DFT results

SevenNet-l3i5 (machine-learned potential) predicts that wurtzite gallium(III) antimonide has a cell volume per atom of 29.8 A^3/atom.
DFT (r2SCAN) gives Mn3Fe3Ge2 (No. 59) (superlattice period 2 + 2) (remark: doubtful: it includes the strain energy of another functional's geometry) an E_f of 0.07 eV atom⁻¹.
SevenNet-0 (machine-learned potential) gives Ti4AlGaO2 (No. 164) (superlattice period 2 + 2) an incompressibility of 135 GPa.
DFT-PBEsol gives Ba2Au2In (No. 71) an E_f of -0.63 eV atom⁻¹.
DFT-PBEsol gives Pd2Pt2CoNi (No. 11) (superlattice period 2 + 2) an average bond length from Pt to its 12 closest atoms of 2.688 angstrom and an average bond length from Pd to its 12 closest atoms of 2.706 angstrom.
r²SCAN+D3(BJ) gives NbVSe4 (No. 160) (superlattice period 1 + 1) a net magnetization of 0.19 Bohr magnetons per atom.
hybrid DFT (HSE06) predicts that AgGaSe2 (silver selenogallate) (No. 115) has a Hill shear modulus of 19.89 GPa, an E_VRH of 53.28 GPa, a second-order elastic constant C11 of 91.28 GPa, a second-order elastic constant C12 of 25.55 GPa, a second-order elastic constant C13 of 45.72 GPa and a second-order elastic constant C33 of 81.72 GPa.
SOGGA predicts that Ba6SnGeO2 (No. 51) (superlattice period 2 + 2) has an E_f of -1.42 eV atom⁻¹.
hybrid DFT (HSE06) gives Ca4Cu3Ag3Ga2 (No. 166) (superlattice period 1 + 1) a near-Fermi-level density of states (DOS, window half-width ≈ 0.4 eV) of 0.407 states/eV per atom.
Experimentally, CuInS2 (I-42d) has a volume of 21.20 Å³/atom (diffraction). DFT-PBEsol predicts that CuAu-ordered copper indium disulfide has a cell volume per atom of 20.8 A^3/atom.
DFT (r2SCAN) gives SnSi4C (No. 8) a cell volume per atom of 18.2 A^3/atom.
MACE-MPA-0 (machine-learned potential) predicts that Mg2NiAl (No. 194) has a second-order elastic constant C44 of 46.84 GPa, a maximum zone-centre phonon frequency ω_max of the modelled cell of 324.2 cm-1, a ν_H of 0.257, a polycrystalline P-wave velocity of 6.213 km/s, an aggregate shear-wave velocity V_S of 3.552 km/s and a Debye temperature from elastic wave velocities of 459.3 K.
MACE-MPA-0 (machine-learned potential) predicts that MnSnNi6 (P4/mmm) (1 + 1 superlattice) has a Hill shear modulus of 85.83 GPa, an E_VRH of 222.0 GPa, a ν_H of 0.293, a polycrystalline P-wave velocity of 5.702 km/s, an aggregate shear-wave velocity V_S of 3.083 km/s and a Debye temperature from elastic wave velocities of 446.4 K.
As measured, UBiTe (P4/nmm) has a saturation moment per atom of 0.7333 μB (single crystal, along c, 2 K, VSM magnetisation against field). WC predicts that UBiTe (No. 129) has a net magnetization of 0.89 Bohr magnetons per atom.
SevenNet-l3i5 (machine-learned potential) predicts that TaRh (No. 123) has an incompressibility of 243 GPa.
MACE-MPA-0 (machine-learned potential) predicts that Cr3Fe3N2 (No. 149) (superlattice period 2 + 2) has an incompressibility of 162 GPa.